DFT results

| formula | symmetry | case | theory | remark | theoretical bandgap energy [eV] | expt. |
|---|---|---|---|---|---|---|
| Ba3 Cs2 O14 P4 | P212121 | r2SCAN-optimized structure | HSE06 | - | 6.6 | - |
| CsYHgSe3 | Cmcm | - | PBEsol | - | 1.4 | band gap 2.54 eV (single crystal, (001) face, single-crystal optical absorption) |
| KInSe2 | C2/c | on the r2SCAN+rVV10 structure | G0W0 from HSE06 | - | 3.3 | KInSe2 (C2/c): optical gap 2.71 eV (at an unstated temperature, from a Tauc plot of absorption, on a film) |
| terbium phosphate | I41/amd | - | r²SCAN+D3 | 4f levels left out | 6.7 | - |
| Ba2GdInSe5 | Cmc21 | - | rVV10 | - | 0.9 | band gap 2.24 eV (diffuse reflectance) |
| BiTeCl | P63mc | on the r2SCAN+rVV10 structure | r²SCANh | - | 1.9 | band gap 0.77 eV (an absorption edge that doping may raise slightly, at 5 K, by infrared transmission, on thin flakes) |
| tetragonal CsAuBr3 perovskite | - | - | BEEF-vdW | - | 0.8 | band gap 1.6 eV |
| Th2Se5 | Pbcn | - | r2SCAN | - | 1.0 | - |
| zinc-blende boron phosphide | F-43m | - | LAK | - | 1.8 | band gap 2.0 eV (zinc blende) |
| DyNiSb | F-43m | - | HSEsol | 4f levels left out | 0.5 | band gap 0.13 eV (quoted experiment) |
| strontium tin selenide (SrSn2Se4) | Fdd2 | structure from r2SCAN with the rVV10 vdW correction | G0W0 from r²SCAN | it relaxed far from the starting structure | 2.2 | - |
| cesium bismuth bromide perovskite | - | structure from r2SCAN with the rVV10 vdW correction | an optimally tuned hybrid with spin-orbit coupling | - | 3.1 | optical gap 2.58 eV (layered vacancy-ordered triple perovskite, powder, 300 K, diffuse reflectance) |
| chalcopyrite manganese germanium diphosphide | - | r2SCAN-optimized structure | G0W0 from r²SCAN with spin-orbit coupling | - | 1.6 | - |
| Na2Zn3(SeO3)4 | C2/c | on the r2SCAN structure | G0W0 from r²SCAN | - | 6.3 | - |
| 1T-vanadium(II) chloride | - | - | B3LYP | it relaxed far from the starting structure | 4.5 | - |
| spinel CdCr2S4 | Fd-3m | - | BEEF-vdW | - | 0.9 | optical gap 1.57 eV (spinel, optical measurements) |
| cadmium chloride | R-3m | structure from r2SCAN with the rVV10 vdW correction | DD-r²SCANH with spin-orbit coupling | - | 6.4 | band gap 6.4 eV (single crystal, near-normal-incidence reflectance) |
| Nb3Se5Cl7 | P21/m | - | vdW-DF-cx | - | 0.8 | band gap 1.49 eV (monoclinic, 300 K) |
| CdI2-type germanium diiodide | P-3m1 | - | HSE06 | - | 2.6 | band gap 2.59 eV (optical measurement) |
| ZrSeS | P3m1 | - | SCAN | - | 1.0 | ZrSeS (alloy, P-3m1): band gap 1.32 eV (optical absorption) |
| yellow-phase CsSnI3 | Pnma | on the r2SCAN+rVV10 structure | G0W0 from r²SCAN, plus r²SCAN's shift by spin-orbit coupling | - | 3.2 | - |
| Cd1 Cs2 Ge3 Se8 | P212121 | structure from r2SCAN with the rVV10 vdW correction | G0W0 from r²SCAN, plus r²SCAN's shift by spin-orbit coupling | - | 2.9 | band gap 2.49 eV (orthorhombic) |
| indium arsenide | - | - | optB86b-vdW | - | 0.0 | band gap 0.42 eV (at 2 K, by photoluminescence, on a single crystal) |
| inverse spinel cobalt gallate | Imma | r2SCAN+U relaxed structure | G0W0 from HSE06 with spin-orbit coupling | - | 3.3 | CoGa2O4 (spinel, Fd-3m): optical gap 3.55 eV (single crystal, ellipsometry) |
| F2 S3 Sn1 Sr2 | Pnma | r2SCAN-optimized structure | an optimally tuned hybrid with spin-orbit coupling | - | 4.1 | F2 S3 Sn1 Sr2 (orthorhombic): band gap 3.06 eV |
| dicalcium magnesium disilicate | P-421m | - | PBE | - | 4.5 | optical gap 7.0 eV (roughly, between 10 K and room temperature, from the excitation spectra of Eu²⁺) |
| tantalum nickel sulfide | Cmcm | - | PBE+D3 | - | 0.0 | band gap 0.27 eV (orthorhombic layered Cmcm, single crystal, infrared spectroscopy) |
| O'3-sodium nickel oxide | - | - | r²SCAN+rVV10 | - | 0.2 | - |
| potassium triniobate | Cmcm | r2SCAN-optimized structure | LC-ωPBE | - | 9.6 | optical gap 3.06 eV (solid-state synthesis, photocatalyst powder) |
| 1T-platinum disulfide | - | structure from r2SCAN with the rVV10 vdW correction | B3LYP | it relaxed far from the starting structure | 1.6 | band gap 0.95 eV |
| body-centered cubic silver phosphate | - | r2SCAN-optimized structure | HLE17 | - | 1.5 | - |
| monoclinic lanthanum vanadate | - | r2SCAN-optimized structure | PBEsol-1/2 | - | 4.6 | band gap 3.5 eV (monoclinic monazite, powder) |